[HSE06] LiLu3O5 (space group C2): magnetic moment = 0.0 μB per atom
[PBE] LaPS (space group Imm2): magnetic moment = 0.0 μB per atom
[r2SCANh] potassium silver carbonate (space group Ibca): calculated least direct gap = 3.57 eV, density = 3.99 g/cm³, energy above competing phases = -37 meV/atom; vs measured: KAgCO3 (phase not stated): density 3.769 g/cm³
[r2SCAN+rVV10] PbAu₂S₂ (space group P2₁/c): magnetic moment = 0.0 μB per atom
[PBEsol] SmPd6In (space group I4/mmm): volume = 16 Å³ per atom
[r2SCAN] Cu₃O₄ (space group Fm3̄m), no spin: density = 4.84 g/cm³, cohesive energy = 3.78 eV/atom, states at Fermi level = 0.56 per eV per atom
[r2SCAN+rVV10] CsYGeS4 (space group P212121): density = 3.69 g/cm³, energy above competing phases = -30 meV/atom, cohesive energy = 4.58 eV/atom
[r2SCAN+rVV10] HgCd₂AsAt₃ (space group Pmm2): density = 6.98 g/cm³
[r2SCAN] Y₂Pd₃Si₂ (space group Pbam): density = 7.32 g/cm³, energy above competing phases = 16 meV/atom, cohesive energy = 5.28 eV/atom, states at Fermi level = 0.29 per eV per atom
[a learned potential, which relaxed it where DFT didn't] BaReO4 (space group I41/a): volume, as a learned potential alone relaxes it = 16.66 Å³ per atom, formation energy, as a learned potential alone relaxes it = -2.266 eV per atom, energy above rivals, as a learned potential alone relaxes it = 50 meV per atom
[r2SCAN] NaCl-type sodium hydride: volume = 14 Å³ per atom; vs measured: volume 14.53 Å³/atom (diffraction)
[r2SCAN+D4] mercury(II) bromide iodide (space group Pca2₁): density = 6.15 g/cm³
[r2SCAN+rVV10] defect stannite cadmium indium telluride: density = 5.76 g/cm³, cohesive energy = 2.85 eV/atom; vs measured: CdIn2Te4 (tetragonal, I-4): density 5.88 g/cm³
[r2SCAN+D4] arsenic triiodide (space group P6₃): density = 4.53 g/cm³, energy above competing phases = 27 meV/atom; vs measured: AsI3 (hexagonal, R-3): density 4.73 g/cm³ (298 K)
[r2SCAN+rVV10] N3S4Br (space group P21/m): formation energy = 0.4 eV per atom
[r2SCAN] LuPdIn (space group P6̄2m), no spin: bulk modulus = 101 GPa
[r2SCAN] LiCo₂As₂ (space group I4/mmm): bulk modulus = 80 GPa
[r2SCAN+rVV10] BaAg₂SnS₄ (space group I222): volume = 25 Å³ per atom; vs measured: volume 24.78 Å³/atom (diffraction)
[r2SCAN+rVV10] Th(CO₃)₂ (space group C2/c): volume = 12 Å³ per atom
[r2SCAN] lanarkite-type dilead molybdate: density = 7.01 g/cm³, energy above competing phases = -4 meV/atom, cohesive energy = 4.98 eV/atom; vs measured: density 7.1 g/cm³ (single crystal)
[HSE06] RbBaHgBi (space group F-43m): calculated band gap = 1.1 eV
[PBE] TeO3 (space group R-3): formation energy = -0.8 eV per atom; vs measured: TeO3 (R-3c): formation enthalpy -348 kJ/mol (298 K)
[spin-polarised G₀W₀@r2SCAN (with PBEsol+U's spin-orbit coupling added)] CoMnO₃ (space group R3̄), start: r²SCAN: band gap by G0W0 from r2SCAN with spin-orbit coupling = 1.17 eV, splitting of the conduction edge between the spins by G0W0 from r2SCAN with spin-orbit coupling = 0.33 eV, margin from the conduction edge up to the lowest empty d level by G0W0 from r2SCAN with spin-orbit coupling = 0.00 eV
[rev-vdW-DF2] AuICl (space group I-42d): magnetic moment = 0.0 μB per atom
[r2SCAN+rVV10] Rb2Fe3Te4 (space group Ibam): formation energy = -0.5 eV per atom
[HSE06] RbBiClF6 (space group Pm): calculated band gap = 3.0 eV
[r2SCAN+U] MnHAsO3 (space group P21): density = 3.60 g/cm³, energy above competing phases = 33 meV/atom
[r2SCANh] K₂InH₂(BH₄) (space group P1̄): magnetic moment = 0.0 μB per atom
[PBEsol against the same mixture] Na13Ca2U2P3 (space group R-3m), compare: mixture: energy in PBEsol above the mixture of its competing phases = 48 meV per atom
[r2SCAN] Pd₅In₄ (space group P3̄m1): formation energy = -0.5 eV per atom
[PBE] D019 Ni₃In: formation energy = -0.1 eV per atom; vs measured: formation enthalpy -46.93 kJ/mol (298.15 K, experimental value quoted from Schmid)
[r2SCAN] SrNi (space group P6₃/mmc): largest atomic moment = 0.69 μB, magnetisation = 0.09 T, size of the spin polarisation at Fermi level = 8 %, lead of parallel spins over the best other order = 10 meV per magnetic atom